Calculated properties

When NiSbSe [P213] is calculated with r2SCAN+rVV10, the E_surf for the lowest-energy termination of the most easily formed face is 0.64 J/m2.
When wurtzite-derived MgGeN2 (face: (1 0 0)) is calculated with a search for surface states (r2SCAN+rVV10), the theoretical total extent of surface states into the band gap is 1.53 eV, the theoretical in-gap extent of occupied surface states above the bulk VBM is 0.85 eV and the theoretical in-gap extent of unoccupied surface states below the bulk CBM is 0.69 eV.
When the (211) surface of Y2MgGe2 [P4/mbm] is calculated with PBEsol, the surface energy per unit area is 1.31 J/m2.
When HfCrSi(210) surface [Pnma, #62] is calculated with PET-MAD, on structures that it relaxed and DFT didn't (remark: on (210), N next to Hf, H to Cr), the activation energy for NH3* dissociation (ML potential energies and geometries) is 0.94 eV and the MLIP transition-state energy for NH3 dissociation on MLIP-relaxed structures is -0.548 eV.
We ran r2SCAN on HfPd4In3(001) surface [I4/mmm, #139] and found that its electron work function is 3.57 eV.
We ran r2SCAN on Sc3Se4 [C2/m] and found that its magnetic moment is 0.00 μ_B/atom.
We ran r2SCAN on 1T-TaS2 and found that its formation enthalpy is -1.18 eV per atom. Experimentally, TaS2 (P63/mmc) has a formation enthalpy of -354 kJ/mol (powder, Kubaschewski's thermochemical tables).
When Ti2InN MAX phase is calculated with PBEsol, the density is 6.65 g/cm^3, the energy above the convex hull of competing phases is -68 meV atom⁻¹ and the DOS at the Fermi level is 0.58 per eV per atom. When it is measured, the density is 6.54 g/cm³ (hexagonal, X-ray density).
When Cu3ScO6 [P-3m1, #164] is calculated with r2SCAN, the bulk modulus B is 132 GPa.
We ran r2SCAN on Zr6N(11-20) surface [P-3m1, #164] and found that its surface energy per unit area is 1.85 J/m2.
When Rb2LiDyBr6 [Fm-3m, #225] is calculated with r2SCAN+rVV10, the elongation of the Wulff shape is 1, the flatness of the equilibrium crystal shape is 1, the average surface energy γ_avg of the Wulff particle is 0.25 J/m2, the formation energy of a 5 nm nanoparticle is -1.971 eV per atom, the sphericity of the Wulff shape is 0.95 and the area fraction of {001} facets in the Wulff shape is 19.2 %.
We ran r2SCAN on Zr4Cu3As8(001) surface [P-42m, #111] (slab: large) and found that its E_ads(O) from r2SCAN is -1.60 eV.
We ran r2SCAN+rVV10 on Er2ZnS4 [Pnma, #62] and found that its shear modulus of elasticity is 32 GPa and its Young modulus is 84 GPa.
When La4Ga2O9 [P2_1/c, #14] is calculated with r2SCAN, the formation enthalpy is -3.22 eV per atom.
When AsTeSe2 [P1, #1] is calculated with vdW-DF-cx, the formation enthalpy is 0.03 eV per atom.
We ran HSE06 on Bi12SnO20 [I23, #197] and found that its formation enthalpy is -1.15 eV per atom.